MS0 gives the (010) surface of ScRh6Ga5 (Cmmm) (6.4 Å film) a mean density of states in a window of roughly ±0.2 eV centred on E_F of 0.550 states/eV per atom.
r²SCAN+rVV10 predicts that NiRhTaZn (No. 119) has a mean density of states in a window of roughly ±0.2 eV centred on E_F of 0.487 states/eV per atom and a Fermi velocity averaged over the Fermi surface of 1.732 10⁵ m/s.
When ErGeTi (P4/nmm) is measured, the ordered moment is 8.6 μB (for Er, 2 K, neutron powder diffraction). GGA-PBEsol gives ErGeTi (No. 129) a mean density of states in a window of roughly ±0.2 eV centred on E_F of 3.030 states/eV per atom, a spin polarization near the Fermi level of -70.26 % and a highest spin moment of any atom of 2.551 μ_B.
HSE gives a Ga5Ni4Ru(110) slab (No. 123) (4.2 Å thin film) a mean density of states in a window of roughly ±0.2 eV centred on E_F of 0.429 states/eV per atom.
DFT-LDA predicts that Ag5Cu2 (No. 12) has a mean density of states in a window of roughly ±0.2 eV centred on E_F of 0.265 states/eV per atom.
r²SCAN predicts that Ag4Cu (I4/m) has a mean density of states in a window of roughly ±0.2 eV centred on E_F of 0.260 states/eV per atom.
HISS predicts that a CuMg6Zn(100) slab (No. 139) (11.0 Å thin film) (remark: doubtful) has a mean density of states in a window of roughly ±0.2 eV centred on E_F of 0.363 states/eV per atom.
GGA-PBEsol predicts that a GeSc3Te2(010) slab (No. 15) (12.0 Å thin film) has a mean density of states in a window of roughly ±0.2 eV centred on E_F of 0.657 states/eV per atom.
r²SCAN predicts that NiRhSi4 (No. 166) has a mean density of states in a window of roughly ±0.2 eV centred on E_F of 0.170 states/eV per atom.
GGA-PBEsol predicts that a CTi2V(11-20) slab (No. 194) (7.3 Å thin film) has a mean density of states in a window of roughly ±0.2 eV centred on E_F of 0.827 states/eV per atom.
r²SCAN+rVV10 gives a Ni4Pd3Pt(100) slab (No. 139) (7.5 Å thin film) a mean density of states in a window of roughly ±0.2 eV centred on E_F of 0.977 states/eV per atom, a spin polarization near the Fermi level of -68.51 % and a highest spin moment of any atom of 1.143 μ_B.
mBEEF predicts that a Z-phase CrNNb(110) slab (6.4 Å thin film) has a mean density of states in a window of roughly ±0.2 eV centred on E_F of 0.518 states/eV per atom.
GGA-PBEsol gives a (100)-cut slab of AlBaGa3 (slab thickness of about 11 Å) (remark: doubtful) a mean density of states in a window of roughly ±0.2 eV centred on E_F of 0.477 states/eV per atom.
HISS predicts that a B4Mo2NbV(010) slab (No. 38) (7.9 Å thin film) has a mean density of states in a window of roughly ±0.2 eV centred on E_F of 0.411 states/eV per atom.
r²SCAN gives an Au4HfSc(010) slab (No. 12) (3.5 Å thin film) a mean density of states in a window of roughly ±0.2 eV centred on E_F of 0.747 states/eV per atom.
HISS predicts that the (11-20) surface of Zr2S (P-3m1) (7.0 Å film) has a mean density of states in a window of roughly ±0.2 eV centred on E_F of 0.510 states/eV per atom.
GGA-PBEsol gives the (100) surface of V3Ru4Ni (I4/mmm) (8.4 Å film) a mean density of states in a window of roughly ±0.2 eV centred on E_F of 1.115 states/eV per atom.
DFT-LDA gives the (10-11) surface of Co4Cu (R-3m) (8.5 Å film) a mean density of states in a window of roughly ±0.2 eV centred on E_F of 1.100 states/eV per atom, a spin polarization near the Fermi level of -69.36 % and a highest spin moment of any atom of 1.838 μ_B.
HSE predicts that Hf5NbFe4 (P4/mmm) (remark: doubtful) has a mean density of states in a window of roughly ±0.2 eV centred on E_F of 0.267 states/eV per atom.
HSE gives a N2Zr3(010) slab (No. 71) (9.0 Å thin film) a mean density of states in a window of roughly ±0.2 eV centred on E_F of 0.279 states/eV per atom.
HSE predicts that Sr2Au2Bi (Cmmm) has a mean density of states in a window of roughly ±0.2 eV centred on E_F of 0.225 states/eV per atom.
HSE predicts that a (11-20)-cut slab of CMoTi (slab thickness of about 8 Å) has a mean density of states in a window of roughly ±0.2 eV centred on E_F of 0.469 states/eV per atom.
GGA-PBEsol predicts that a (100)-cut slab of BaPt2Zn4 (approximately 8 Å thick, indexed in the ordered unit cell, with Ga on the outermost Zn sites) has a mean density of states in a window of roughly ±0.2 eV centred on E_F of 0.358 states/eV per atom.
GGA-PBEsol gives a Ba3LaS4(010) slab (No. 13) (8.7 Å thin film) a mean density of states in a window of roughly ±0.2 eV centred on E_F of 0.366 states/eV per atom.
vdW-DF gives an IrNiY2(010) slab (No. 11) (6.1 Å thin film) a mean density of states in a window of roughly ±0.2 eV centred on E_F of 0.734 states/eV per atom.
r²SCAN+D3(BJ)-ATM gives the (11-20) surface of SrMgPd4Sn2 (R-3m) (9.0 Å film) (remark: doubtful) a mean density of states in a window of roughly ±0.2 eV centred on E_F of 0.433 states/eV per atom.
mBEEF predicts that the (110) surface of Y3PdCu2 (P4/mmm) (7.3 Å film) has a mean density of states in a window of roughly ±0.2 eV centred on E_F of 0.793 states/eV per atom.
GGA-PBEsol predicts that an Ir2NiO6(100) slab (No. 136) (6.6 Å thin film) has a mean density of states in a window of roughly ±0.2 eV centred on E_F of 0.687 states/eV per atom, a spin polarization near the Fermi level of -18.38 % and a highest spin moment of any atom of 0.658 μ_B.
HSE gives AgCu5Ni (No. 107) a mean density of states in a window of roughly ±0.2 eV centred on E_F of 0.275 states/eV per atom.
r²SCAN predicts that a Pd5Se(100) slab (No. 12) (3.8 Å thin film) has a mean density of states in a window of roughly ±0.2 eV centred on E_F of 1.301 states/eV per atom.
r²SCAN predicts that a (10-10)-cut slab of GeTi2 (approximately 12 Å thick, with Ni on the outermost Ti sites) has a mean density of states in a window of roughly ±0.2 eV centred on E_F of 0.902 states/eV per atom.
HSE gives the (110) surface of Zr2VN2 (C2/m) (16.4 Å film) a mean density of states in a window of roughly ±0.2 eV centred on E_F of 0.354 states/eV per atom.